Calculated properties

crystal & symmetry & system & theory & computed direct gap E_g,dir [eV] & lab value \\
\hline
monoclinic LaNbO4 & - & (010) slab, slab thickness = 5.7 Å & DFT-PBEsol & 4.314 & bulk LaNbO4 (monoclinic fergusonite, C2/c): band gap 4.35 eV (powder, UV-vis diffuse reflectance) \\
BiSb3Se6 & Cm & - & GLLB-SC & 0.451 & - \\